RhAsTe (P2₁/c), (010)-oriented surface, 9.3 Å thin film / DFT-PBEsol / WF 4.78 eV
Ga₂Ag₇Au₂ (C2/m) / DFT (LDA) / D(E) averaged from about 0.4 eV below to about 0.4 eV above E_F 0.262 states/eV per atom
TlLi₂AsSe₂S₂ (Fmm2) / DFT (LDA) / enthalpy of formation -0.69 eV per atom
LTO NiLa₂O₄, La-site Sc, 25% Sc substitution / HISS / calculated width of the largest electronic gap close to E_F 4.093 eV / calculated highest occupied to lowest unoccupied eigenvalue gap 4.093 eV / net spin magnetization integrated over the cell 4 μ_B / largest atomic spin magnetic moment 1.752 μ_B [experiment: undoped NiLa2O4 (Cmce): optical gap 4.0 eV (for charge-transfer excitations, at an unstated temperature)]
L12 AgPd₃, (111)-oriented surface, 9.0 Å thin film / rMS-RPBEl / D(E) averaged from about 0.2 eV below to about 0.2 eV above E_F 1.183 states/eV per atom
Zn₄PtY₅ (P4/mmm), (101)-oriented surface, 13.8 Å thin film / AM05 / WF 2.53 eV
AgHS (C2/m) / DFT-HSE06 / calculated width of the largest electronic gap close to E_F 1.680 eV / calculated highest occupied to lowest unoccupied eigenvalue gap 1.680 eV
Mn6FeCo3Ge6 (P312) / PBEsol+DMFT / long-time d-shell moment in the paramagnet (maximum over sites) 2.690 μ_B / maximum instantaneous local moment of a d shell 3.079 μ_B
AuNa₂Rb₃Sb₂ (R3̄m), (101̄0)-oriented surface, 8.3 Å thin film / DFT-PBEsol / calculated band gap E_g 0.00 eV
Nb4Mo3Ru2 (P-3m1), (0001) surface, 8.2 Å film / rVV10 / calculated band gap E_g 0.00 eV
Hf2VC3 (I4/mmm), (110) surface, 9.0 Å film / HSE12s+SOC (remark: doubtful: it includes the strain energy of another functional's geometry) / specific surface energy 1.33 J m-2
Ag14GaSn (Amm2), neutral Ag vacancy (site 4 of 7), 32-atom cell / DFT (LDA) / D(E) averaged from about 0.4 eV below to about 0.4 eV above E_F 0.294 states/eV per atom
Sr3Pt4Zn4 (Immm), neutral Zn-on-Pt antisite (3-fold site), 33-atom cell / DFT-PBEsol / D(E) averaged from about 0.4 eV below to about 0.4 eV above E_F 0.373 states/eV per atom
Cr4Al13Si4 (I-4m2), As substituting for Si, 1 in 8 / MACE-MPA-0 (machine-learned potential) / substitution energy E_sub 0.21 eV
Zn₆TeSe₅ (C2) / DFT-PBEsol / atomic volume 20.9 Å³ per atom
1T-hafnium ditelluride (P3̄m1), Hf-site Pd, 1 of 9 replaced / rev-vdW-DF2 / D(E) averaged from about 0.4 eV below to about 0.4 eV above E_F 0.339 states/eV per atom